Simulation summary

Crystal	Space group	System	Theory	Calculated smallest valence-to-conduction band gap at the same k-point [eV]	expt.
indium monotelluride (InTe)	C2/m, #12	(110) surface, 16.6 Å film	hybrid DFT (HSE06)	0.948	bulk InTe (I4/mcm): band gap 0.22 eV (polycrystal, optical absorption)
Sb3GaSeS3Te2	Cm, #8	-	HSE06@PBE	0.847	-
Zn3SSeTe	Cm	(010) surface, 4.1 Å film	HSE06@PBE	3.482	-
Ge2SSe	P21/m, #11	nanosheet, 3 layers	HSE06@PBE	1.756	bulk Ge2SSe (alloy, Pnma): smallest direct gap 1.38 eV (polarised absorption and photoreflectance)
hafnium germanate (HfGeO4)	I-4m2, #119	(100) surface, 3.9 Å film	HSE06@PBE	4.922	-
wurtzite aluminum arsenide	P63mc, #186	-	hybrid DFT (HSE06)	2.527	AlAs (phase not stated): smallest direct gap 3.1 eV (2 K)
PbCdSSe	R3m, #160	-	hybrid DFT (HSE06)	2.003	-
Pb3S2Se	Immm, #71	-	hybrid DFT (HSE06)	0.744	-
(11-20) Al2PAs surface	R3m, #160	9.9 Å film	HSEsol	1.931	-
β-indium monoselenide	-	nanosheet, 1 layer	HSE06+D3(BJ)-ATM	2.538	bulk InSe (P63/mmc): band gap 1.28 eV
Sc2AlN3	P-3m1, #164	-	HSEsol	3.001	-
(111) cesium hexaiodostannate double perovskite surface	-	7.0 Å film	PBE+D3	0.631	-
W2SSe3	Pmn21	sheet, 2 layers	HSE06@PBE	1.849	-
monoclinic ZrO2	P21/c	-	DFT (PBEsol)	3.657	smallest direct gap 5.3 eV (monoclinic, electron energy loss spectroscopy)
lead(II) selenide (PbSe)	Cmcm, #63	nanosheet, 2 layers	PBE0@PBE	2.212	bulk PbSe (rocksalt, Fm-3m): smallest direct gap 0.29 eV (300 K)
gallium(III) phosphide (GaP)	-	(110)-cut slab, about 10 Å thick	HSE06@PBE	2.367	-
(10-10) InGaS3 surface	R32, #155	7.3 Å film	DFT (PBEsol)	1.462	bulk InGaS3 (P61): band gap 2.73 eV (imaging spectroscopic ellipsometry)
TlSbTe2	R-3m	-	HSE06@PBE	0.404	-
titania (TiO2)	Pnma, #62	(010) surface, 7.5 Å film	hybrid DFT (HSE06)	4.930	bulk TiO2 (anatase, I41/amd): smallest direct gap 3.5 eV
(11-20) Al2AsBi surface	R3m, #160	8.6 Å film	hybrid DFT (HSE06)	1.677	-
GeSnO4	Cmmm	-	HSE06@PBE	2.762	-
tantala (Ta2O5)	Cmmm, #65	(110) surface, 11.1 Å film	HSE06@PBE	4.752	bulk Ta2O5 (Amm2): band gap 4.0 eV (powder, diffuse reflectance)
In3P2As	I-4m2	(100) surface, 6.4 Å film	hybrid DFT (HSE06)	1.662	-
HgZn2S2Se	Imm2	-	HSE06@PBE	1.563	-
W2MoSi6	C222, #21	-	hybrid DFT (HSE06)	1.047	-
boron nitride (BN)	P-6m2, #187	-	hybrid DFT (HSE06)	5.809	BN (hexagonal layered, P63/mmc): smallest direct gap 6.36 eV (film, 300 K, photocurrent excitation spectroscopy)
BPS4	I-4	(100) surface, 13.2 Å film	DFT (LDA)	2.260	bulk BPS4 (alloy, Ibam): band gap 3.3 eV (UV-vis-NIR spectroscopy)
lithium hexafluorostannate (Li2SnF6)	P-31m, #162	-	DFT (r2SCAN)	6.371	-
(100) Ga2AsCl surface	Pmn21, #31	8.0 Å film	DFT (PBEsol)	1.256	-
(11-20) ScInO3 surface	R3c, #161	8.1 Å film	BLYP	2.124	-
Cs2PdI6	I4/mmm, #139	-	HSE06@PBE	1.493	-
orthorhombic bismuth fluoride	-	-	HSE06@PBE	6.736	-